zinc silicate-II, C-on-Si substitution (CSi), 1-in-8 replacement by HISS → computed widest DOS gap near the Fermi level E_F 5.636 eV, computed highest occupied to lowest unoccupied eigenvalue gap 5.636 eV [expt.: undoped Zn2SiO4 (willemite, R-3): band gap 5.4 eV]
CdI2-type SiS2 (P-3m1), Nb substituting for Si, 6.25% Nb by HSE06+D3(BJ) (remark: doubtful: the cells may differ in a second way, such as a distortion that only some of them made, so their differences needn't come from the stated change) → computed widest DOS gap near the Fermi level E_F 0.906 eV, computed highest occupied to lowest unoccupied eigenvalue gap 0.906 eV
monoclinic Cd₂Ge₂PAs₃ (C2) by HSE06 hybrid DFT → computed widest DOS gap near the Fermi level E_F 0.772 eV, computed highest occupied to lowest unoccupied eigenvalue gap 0.772 eV
orthorhombic Ta₂O₅ (tantala) (Cmmm) by r²SCANh → computed widest DOS gap near the Fermi level E_F 3.502 eV, computed highest occupied to lowest unoccupied eigenvalue gap 3.502 eV [expt.: Ta2O5 (phase not stated): band gap 3.9 eV]
delafossite CuScO₂ (R-3m), Al-on-Sc substitution (AlSc), 1-in-7 replacement by mBJ → computed widest DOS gap near the Fermi level E_F 2.380 eV, computed highest occupied to lowest unoccupied eigenvalue gap 2.380 eV [expt.: undoped CuScO2 (3-layer polytype, R-3m): optical gap 3.88 eV (powder, UV-vis absorption spectra)]
Cd8SeTe7 (P3m1), Cl substituting for Se, 1 in 4 by HSE06 hybrid DFT → computed widest DOS gap near the Fermi level E_F 0.894 eV, computed highest occupied to lowest unoccupied eigenvalue gap 0.000 eV
hexagonal SrBa₂Cl₆ (P-62m), S-on-Cl substitution (SCl) (12-fold site), 1-in-36 replacement by HSE06 hybrid DFT → computed widest DOS gap near the Fermi level E_F 2.739 eV, computed highest occupied to lowest unoccupied eigenvalue gap 1.969 eV, net spin magnetic moment per cell 1 μ_B
monoclinic SnPb₄Se₅ (C2/m) by HSE06 hybrid DFT → computed widest DOS gap near the Fermi level E_F 0.550 eV, computed highest occupied to lowest unoccupied eigenvalue gap 0.550 eV
tetragonal TaLaNaKO₅ (P4/nmm), Ti-on-Ta substitution (TiTa), 1-in-4 replacement by HSE06 hybrid DFT → computed widest DOS gap near the Fermi level E_F 3.860 eV, computed highest occupied to lowest unoccupied eigenvalue gap 0.919 eV, net spin magnetic moment per cell 1 μ_B, largest single-site spin moment (m_max) 0.246 μ_B
Rh2O3(II)-type aluminum oxide, Ir-on-Al substitution (IrAl), 1-in-16 replacement by HSE06 hybrid DFT → computed widest DOS gap near the Fermi level E_F 5.160 eV, computed highest occupied to lowest unoccupied eigenvalue gap 5.160 eV [expt.: undoped Al2O3 (phase not stated): band gap 9.0 eV (approximate)]
orthorhombic Li₂CsSb (Pmmn) by r2SCAN meta-GGA → computed widest DOS gap near the Fermi level E_F 1.226 eV, computed highest occupied to lowest unoccupied eigenvalue gap 1.226 eV
In4Ga3P7 (R3m), Ge substituting for P (site 7 of 7), 1 in 21 by HSE06 hybrid DFT → computed widest DOS gap near the Fermi level E_F 0.818 eV, computed highest occupied to lowest unoccupied eigenvalue gap 0.000 eV
CaWO4 (I41/a), Pb substituting for Ca, 12.5% Pb by r2SCAN meta-GGA → computed widest DOS gap near the Fermi level E_F 4.070 eV, computed highest occupied to lowest unoccupied eigenvalue gap 4.070 eV
tetragonal Al₂MgSe₄ (I-42m), As-on-Se substitution (AsSe), 1-in-20 replacement by DD-r²SCANH (remark: doubtful) → computed widest DOS gap near the Fermi level E_F 2.219 eV
tetragonal HgCuAgSiSe₄ (I-4), Zn-on-Hg substitution (ZnHg), 1-in-4 replacement by HISS → computed widest DOS gap near the Fermi level E_F 1.539 eV, computed highest occupied to lowest unoccupied eigenvalue gap 1.539 eV
Mg4STe3 (Pmn21), Ga substituting for Mg (site 3 of 3), 1 in 16 by HSE06 hybrid DFT → computed widest DOS gap near the Fermi level E_F 1.719 eV, computed highest occupied to lowest unoccupied eigenvalue gap 0.432 eV, net spin magnetic moment per cell 1 μ_B, largest single-site spin moment (m_max) 0.246 μ_B
Cu2GaAlS2Se2 (C2), Ag substituting for Cu (site 2 of 2), 1 in 10 by HSE06 hybrid DFT → computed widest DOS gap near the Fermi level E_F 2.143 eV, computed highest occupied to lowest unoccupied eigenvalue gap 2.143 eV
rhombohedral AlBiO₃ (R3c), P-on-Al substitution (PAl), 1-in-8 replacement by AM05 → computed widest DOS gap near the Fermi level E_F 1.643 eV, computed highest occupied to lowest unoccupied eigenvalue gap 1.643 eV
WZ gallium arsenide, W-on-Ga substitution (WGa), 1-in-24 replacement by RS-DDH (remark: doubtful: the k-mesh, or the interpolation on it, may be too coarse) → computed widest DOS gap near the Fermi level E_F 0.934 eV, net spin magnetic moment per cell 3 μ_B, largest single-site spin moment (m_max) 1.397 μ_B [expt.: undoped GaAs (phase not stated): band gap 1.43 eV (near room temperature)]
monoclinic Sn₃O₄ (tritin tetroxide) (P2₁/c), Pd-on-Sn substitution (PdSn) (6-fold site), 1-in-12 replacement by GW (G0W0 from PBE) → computed widest DOS gap near the Fermi level E_F 1.757 eV, computed highest occupied to lowest unoccupied eigenvalue gap 1.757 eV [expt.: Sn3O4 (P21/c): band gap 2.61 eV (nanostructure, diffuse reflectance)]
cheremnykhite (V₂Zn₃Pb₃TeO₁₄), Al-on-Pb substitution (Al_Pb), 1-in-6 replacement by HSE06 hybrid DFT → computed widest DOS gap near the Fermi level E_F 2.976 eV, computed highest occupied to lowest unoccupied eigenvalue gap 1.013 eV, net spin magnetic moment per cell 1 μ_B, largest single-site spin moment (m_max) 0.163 μ_B [expt.: undoped V2Zn3Pb3TeO14 (trigonal, P321): band gap 3.68 eV]
RbK2LaI6 (R3) by HSE06 hybrid DFT → computed widest DOS gap near the Fermi level E_F 4.757 eV, computed highest occupied to lowest unoccupied eigenvalue gap 4.757 eV
hexagonal MnK₆Te₄ (P6₃mc), neutral vacancy on the Te sublattice (VTe) (8-fold site), 44-atom supercell by SOGGA → computed widest DOS gap near the Fermi level E_F 0.785 eV, computed highest occupied to lowest unoccupied eigenvalue gap 0.302 eV
orthorhombic NiCN₂ (nickel carbodiimide) (Cmcm) by HSE06 hybrid DFT → computed widest DOS gap near the Fermi level E_F 3.185 eV, computed highest occupied to lowest unoccupied eigenvalue gap 3.185 eV, largest single-site spin moment (m_max) 1.564 μ_B
trigonal Nb₂Na₂Se₃S (P3m1), neutral vacancy on the Se sublattice (VSe) (site 3 of 3), 32-atom supercell by GW (G0W0 from HSE06) → computed widest DOS gap near the Fermi level E_F 0.878 eV, computed highest occupied to lowest unoccupied eigenvalue gap 0.878 eV
M'-LuTaO4 (P2/c), Y substituting for Lu, 1 in 4 by DD-r²SCANH → computed widest DOS gap near the Fermi level E_F 6.649 eV, computed highest occupied to lowest unoccupied eigenvalue gap 6.649 eV
orthorhombic Ga₂SSe₂ (Imm2) by r2SCAN meta-GGA → computed widest DOS gap near the Fermi level E_F 1.802 eV, computed highest occupied to lowest unoccupied eigenvalue gap 1.802 eV
fergusonite lanthanum niobate, Ta-on-La substitution (TaLa), 1-in-4 replacement by r²SCAN+D3(BJ) → computed widest DOS gap near the Fermi level E_F 2.937 eV, computed highest occupied to lowest unoccupied eigenvalue gap 0.199 eV [expt.: undoped LaNbO4 (monoclinic fergusonite, C2/c): band gap 4.35 eV (powder, UV-vis diffuse reflectance)]
La2HfO5 (Cmcm) by DFT (PBEsol) → computed widest DOS gap near the Fermi level E_F 3.587 eV, computed highest occupied to lowest unoccupied eigenvalue gap 3.587 eV
monoclinic Pt₂Sn₂S₇Te (Cm) by mBEEF → computed widest DOS gap near the Fermi level E_F 0.824 eV, computed highest occupied to lowest unoccupied eigenvalue gap 0.824 eV
monoclinic Ga₃In₂P₃S₃ (Pm), neutral S self-interstitial (Sᵢ), 33-atom supercell by DD-RSH-CAM → computed widest DOS gap near the Fermi level E_F 2.417 eV, computed highest occupied to lowest unoccupied eigenvalue gap 2.417 eV
InAl2P2As (Cm) by DFT (PBEsol) → computed widest DOS gap near the Fermi level E_F 1.411 eV, computed highest occupied to lowest unoccupied eigenvalue gap 1.411 eV